Computed values

PET-OMat-S (machine-learned potential) run on CuAl (space group Pm-3m, cubic) finished: average volume per atom = 13.2 Å^3/atom; vs lab value: CuAl (C2/m): volume = 14.03 Å³/atom (diffraction)
LDA run on fluorite HfO2 (remark: doubtful) finished: second-order elastic constant C12 = 123.0 GPa